Calculated properties

Q: What does the Hubbard-I limit (on PBEsol, with multiplets scaled to measurement) give for CeHSe (space group I41md)?
A: The f ion's valence in the Hubbard-I limit is 3 and the energy to bring an electron from the filled bands into the f shell, in the Hubbard-I limit is 5.5 eV.